Simulation summary

Q: What does r²SCAN give for SrCa7Pd2 [P4mm]?
A: The theoretical band gap is 0.00 eV.

Q: What does r²SCAN give for TbTa2SbO8 [C2]?
A: The heat of formation is -2.93 eV atom⁻¹.

When MgIn2S4 (Fd-3m) is measured, the volume is 21.80 Å³/atom (diffraction).
Task: estimate the r2SCAN+rVV10 result for MgIn2S4 [Fd-3m].
Answer: volume per atom 22.3 Å³/atom

Q: What does r2SCAN, for the best-conducting or the mean polarisation give for KSrBi2O6 [I-42m]?
A: The photon energy at which the interband ε2 reaches 1 for the best-conducting or the mean polarization is 1.98 eV and the energy of the first plasmon for the polarisation of highest conductivity or averaged over polarisations is 1.60 eV.